crystal, space group, functional, volume [Å³/atom], measured
orthorhombic Ba2 Cd1 Sb2, Cmc2_1, r2SCAN+rVV10, 37.8, -
monoclinic B2 Lu2 Na2 O10 Te1, P2_1/c, r2SCAN+rVV10, 11.5, "volume 11.66 Å³/atom (293 K, diffraction)"
tetragonal In1 Na1 Te2, I-42d, DFT (r2SCAN), 38.4, In1 Na1 Te2 (I4/mcm): volume 31.53 Å³/atom (diffraction)
orthorhombic Rh5 Ru3, Pmm2, DFT (r2SCAN), 13.6, -